First-principles data

| compound | space group | system | lab value | functional | volume [Å³ per atom] |
|---|---|---|---|---|---|
| In3Ga2As3Sb2 | Imm2 | - | - | MACE-MPA-0 (machine-learned potential) | 29.7 |
| Co3Ni4 | C2/m | - | - | PBEsol | 10.4 |
| Fe2PtNi4 | Imm2 | - | - | EAM (force field) | 11.4 |
| hexagonal TaB2 | - | uniaxially strained by +3.6% along [11-20] | unstrained TaB2 (P6/mmm): volume 8.81 Å³/atom (diffraction) | PET-MAD-S 1.6 (machine-learned potential) | 9.3 |
| NiCu9 | Cm | uniaxially strained by -1% along [001] | - | PBEsol | 11.2 |
| SnPb4Se5 | R-3m | +1.2% uniaxial strain along [1-100] | - | GFN1-xTB (tight binding) | 25.2 |
| dolomite-type CdMgC2O6 | R-3 | - | volume 10.30 Å³/atom (diffraction) | r2SCAN | 10.3 |
| GaSc3N4 | Imm2 | - | - | PBEsol | 12.7 |
| A15 Ti3Ir | Pm-3n | uniaxially strained by +1% along [001] | unstrained Ti3Ir (Pm-3n): volume 15.71 Å³/atom (diffraction) | HSEsol | 15.1 |
| PtLi7 | Fm-3m | - | - | SevenNet-l3i5 (machine-learned potential) | 16.2 |
| PtPd8 | I4/mmm | - | - | SOGGA11 | 15.2 |
| Ti6C5S | C2/m | - | - | r2SCAN | 11.0 |